First-principles data

Within HISS+SOC, orthorhombic AgBiSF<sub>2</sub> (Cmcm) is found to have a m<sub>e</sub>* of 0.85 m0.
The (11-20) surface of MgAgCl3 (R-3) (6.5 Å film) was studied in PBEsol, where its E<sub>surf</sub> equals 0.2 J m⁻².
The (11-20) surface of LaZnPS (R-3m) (8.6 Å film) was studied in HISS (remark: doubtful: it includes the strain energy of another functional's geometry), where its E<sub>surf</sub> equals 0.5 J m⁻².
The point defect S<sub>O</sub> (site 2 of 3) in orthorhombic Na<sub>2</sub>ZnSi<sub>2</sub>O<sub>6</sub> (Fdd2) (on 1 of 24 sublattice sites) was studied in HSE06, where its theoretical largest eigenvalue gap in the neighborhood of the Fermi level equals 5.018 eV and its theoretical energy separation between the highest filled and lowest empty states equals 5.018 eV.
Zr substituting for Sr in SrCuAl2 (R-3m) (1 in 8) was studied in LDA, where its average DOS within approximately ±0.4 eV of the Fermi level equals 0.545 states/eV per atom.
The neutral point defect V<sub>P</sub> (site 4 of 4) in monoclinic In<sub>7</sub>GaP<sub>6</sub>Sb<sub>2</sub> (Cm) (32-atom supercell, elemental reference states) was studied in r2SCAN-L (remark: doubtful: it includes the strain energy of another functional's geometry), where its E<sub>f</sub> equals 2.4 eV.
The (010) facet of monoclinic SrTaF<sub>7</sub> (P2<sub>1</sub>/m) (d<sub>slab</sub> = 7.2 Å) was studied in HSE12s (remark: doubtful: it includes the strain energy of another functional's geometry), where its E<sub>surf</sub> equals 0.2 J m⁻².
As substituting for S in Na2CoS2 (Ibam) (1 in 12) was studied in PBEsol, where its length of lattice vector a equals 6.215 Å, its unit-cell edge length b equals 11.36 Å, its cell length c equals 5.453 Å, its average distance from the dopant site to its 2 nearest neighbors equals 2.230 Å and its volumetric strain based on volume per atom equals 0.032 %.
trigonal Ba<sub>6</sub>As<sub>4</sub>BiSb (P31m) was studied in r2SCAN, where its cell volume per atom equals 39 Å³/atom.
The neutral point defect Zn<sub>La</sub> in tetragonal Mg<sub>8</sub>LaZn<sub>4</sub> (I4/mmm) (52-atom supercell, elemental reference states) was studied in r2SCAN+SOC (remark: doubtful: it includes the strain energy of another functional's geometry), where its E<sub>f</sub> equals 2.9 eV.
The neutral point defect In<sub>Nb</sub> in orthorhombic InNbO<sub>4</sub> (Pnc2) (supercell of 24 atoms) was studied in HLE16, where its theoretical largest eigenvalue gap in the neighborhood of the Fermi level equals 2.868 eV and its theoretical energy separation between the highest filled and lowest empty states equals 0.415 eV.
The (100) facet of tetragonal Zr<sub>8</sub>Au (I4/mmm) (d<sub>slab</sub> = 4.8 Å) was studied in LDA, where its theoretical energy gap equals 0.0 eV.
The (100) facet of orthorhombic Sr<sub>2</sub>CdAs<sub>2</sub> (Cmc2<sub>1</sub>) (d<sub>slab</sub> = 4.4 Å) was studied in HLE16, where its electron affinity χ equals 2.7 eV.
Within r2SCAN+rVV10, the (11-20) facet of rhombohedral SrSnS<sub>3</sub> (R-3) (d<sub>slab</sub> = 13.6 Å) is found to have an electron affinity χ of 4.4 eV.
triclinic BaVSn<sub>2</sub>F<sub>8</sub> (P-1) was studied in PBEsol, where its largest on-site spin moment equals 2.218 μB.
The neutral point defect V<sub>Tl</sub> (site 1 of 2) in rhombohedral RbTlBr<sub>3</sub> (R-3) (40-atom supercell, elemental reference states) was studied in PET-OMAD-S+D3(BJ) (machine-learned potential), where its E<sub>f</sub> equals 1.3 eV.
Within HSE06, the (100) facet of monoclinic ZrSnS<sub>4</sub> (P2<sub>1</sub>) (d<sub>slab</sub> = 6.2 Å) is found to have a theoretical direct band gap of 2.589 eV.
The (11-20) facet of rhombohedral OsTlO<sub>3</sub> (R-3) (d<sub>slab</sub> = 5.4 Å) was studied in r2SCAN (remark: doubtful: it includes the strain energy of another functional's geometry), where its E<sub>surf</sub> equals 0.5 J m⁻².
Within AM05, the neutral point defect V<sub>Ni</sub> (12-fold site) in trigonal Ni<sub>6</sub>BSi<sub>2</sub> (P31m) (27-atom supercell, elemental reference states) (remark: doubtful: it includes the strain energy of another functional's geometry) is found to have an E<sub>f</sub> of 1.9 eV.
orthorhombic CGe<sub>3</sub> (Pmmn) was studied in BEEF-vdW, where its cell volume per atom equals 18 Å³/atom.
Within BEEF-vdW, a 2D sheet of rhombohedral LuH<sub>2</sub>Br (R-3m) (1 layer thick) is found to have an ionization energy of 5.3 eV.
The (101) facet of tetragonal CaCo<sub>2</sub>Sn<sub>2</sub> (I4/mmm) (d<sub>slab</sub> = 3.9 Å) was studied in BEEF-vdW (remark: doubtful: it includes the strain energy of another functional's geometry), where its E<sub>surf</sub> equals 0.9 J m⁻².
Within PBEsol, the (10-10) facet of trigonal NiCuSb<sub>2</sub> (P-3m1) (d<sub>slab</sub> = 3.5 Å) is found to have an E<sub>surf</sub> of 0.7 J m⁻².
The point defect C<sub>N</sub> (next to 4 Hf and 2 Zr) in monoclinic Hf<sub>3</sub>ZrN<sub>2</sub> (C2/m) (on 1 of 12 sublattice sites) was studied in r2SCAN, where its average DOS within approximately ±0.4 eV of the Fermi level equals 0.632 states/eV per atom.
Within HSEsol, the point defect Cl<sub>S</sub> (next to 2 Hf and 1 Zr) in triclinic HfZr<sub>2</sub>S<sub>3</sub>Te<sub>3</sub> (P1) (on 1 of 12 sublattice sites) is found to have an average DOS within approximately ±0.4 eV of the Fermi level of 0.197 states/eV per atom.
Within DD-RSH-CAM, PbHfO3 (Ima2) is found to have a theoretical energy gap of 3.9 eV. When PbHfO3 (perovskite, Pbam) is measured, the band gap is 3.4 eV (optical measurement).
Within DD-RSH-CAM, the point defect Sc<sub>La</sub> (8-fold site) in X1-La<sub>2</sub>SiO<sub>5</sub> (on 1 of 8 sublattice sites) is found to have a theoretical largest eigenvalue gap in the neighborhood of the Fermi level of 7.755 eV and a theoretical energy separation between the highest filled and lowest empty states of 7.755 eV. In experiments on La2SiO5 (P21/c), the optical gap is 4.94 eV (undoped, indirect-allowed Tauc plot, diffuse reflectance).
The point defect P<sub>O</sub> in rutile SnO<sub>2</sub> (P4<sub>2</sub>/mnm) (6.25% P doping) was studied in r2SCAN+D3(BJ)-ATM, where its net μ<sub>spin</sub> per cell equals 1 μB and its largest on-site spin moment equals 0.522 μB.
Within HSE06, the point defect Cl<sub>S</sub> (site 1 of 3) in wurtz-stannite Ag<sub>2</sub>CdGeS<sub>4</sub> (on 1 of 16 sublattice sites) (remark: doubtful) is found to have a theoretical largest eigenvalue gap in the neighborhood of the Fermi level of 0.989 eV. Experiment gives undoped Ag2CdGeS4 (orthorhombic, Pna2_1, Pna21) a band gap of 2.32 eV.
The neutral point defect V<sub>As</sub> in monoclinic TeAsI (P2<sub>1</sub>/m) (24-atom supercell, elemental reference states) was studied in rVV10, where its E<sub>f</sub> equals 1.6 eV.
Within r2SCAN, a neutral Si vacancy (site 7 of 8) in SnSi8C (P1) (30-atom cell, from the pure elements) is found to have an E<sub>f</sub> of 3.4 eV.
Within r2SCAN-L, tetragonal Be<sub>2</sub>SeTe (I-42d) (remark: doubtful) is found to have a m<sub>e</sub>* of 0.36 m0.